DFT results

Q: What does HSE06 give for Be15Al4O21 (P31m)?
A: The E_f is -2.89 eV per atom.

Q: What does r²SCAN give for ZrBa3O5 (P4/nmm)?
A: The E_f is -3.23 eV per atom.

Q: What does PBEsol give for NbFeB2 (Pnma)?
A: The E_f is -0.67 eV per atom.

Task: estimate the r2SCAN+U result for MnF2 (Fd-3m).
Answer: E_f -2.72 eV per atom
Measurements on MnF2 (P42/mnm) find a formation enthalpy of -856.2 kJ/mol (powder, 298 K, solid-electrolyte emf against Ni/NiF2).

Q: What does r2SCAN+rVV10 give for Sb2SiTe5 (P-1)?
A: The E_f is -0.01 eV per atom.

Q: What does r²SCAN give for CrZn3Cs4O8 (P-4)?
A: The E_f is -1.69 eV per atom.

Q: What does r2SCAN+rVV10 give for Cu3NiCo2As3 (C2/m)?
A: The E_f is -0.14 eV per atom.

Q: What does r²SCAN give for Hf2MnCo (Fm-3m)?
A: The E_f is -0.19 eV per atom.

Q: What does r2SCAN+rVV10 give for InRu2Sb5 (Cmc21)?
A: The E_f is -0.09 eV per atom.

Task: estimate the r²SCAN result for Nb2SrO4 (P21/c).
Answer: E_f -2.89 eV per atom

Task: estimate the r²SCAN result for TlCdAs (Pnma).
Answer: E_f -0.14 eV per atom

Task: estimate the r²SCAN result for Hf5Mg3B8 (P-6m2).
Answer: E_f -0.79 eV per atom

Q: What does r²SCAN give for AlNiGe2 (P-3m1)?
A: The E_f is -0.30 eV per atom.

Q: What does r²SCAN give for WHf3N6 (Ia-3)?
A: The E_f is -1.44 eV per atom.

Task: estimate the r2SCAN+rVV10 result for TiZn2Te4 (Pnnm).
Answer: E_f -0.61 eV per atom

Task: estimate the r2SCAN+U result for ZrPdCoO6 (P-31m).
Answer: E_f -1.64 eV per atom

Q: What does HSE06 give for WAl2O6 (P-31m)?
A: The E_f is -2.63 eV per atom.

Q: What does HSE06 give for Li2IrTeSe5 (P-1)?
A: The E_f is -0.58 eV per atom.

Task: estimate the PBEsol result for Co7H (R-3m).
Answer: E_f 0.00 eV per atom

Q: What does r2SCAN+rVV10 give for ZrPb2O5 (P21/c)?
A: The E_f is -2.11 eV per atom.

Q: What does r²SCAN give for ScAgPb (P63/mmc)?
A: The E_f is -0.27 eV per atom.

Task: estimate the r²SCAN result for VSi2N4 (P63/mmc).
Answer: E_f -1.15 eV per atom

Task: estimate the r2SCAN+rVV10 result for CuAu2TiSe4 (P2/m).
Answer: E_f -0.51 eV per atom

Q: What does r2SCAN+U give for CoNiO3 (Fddd)?
A: The E_f is -1.00 eV per atom.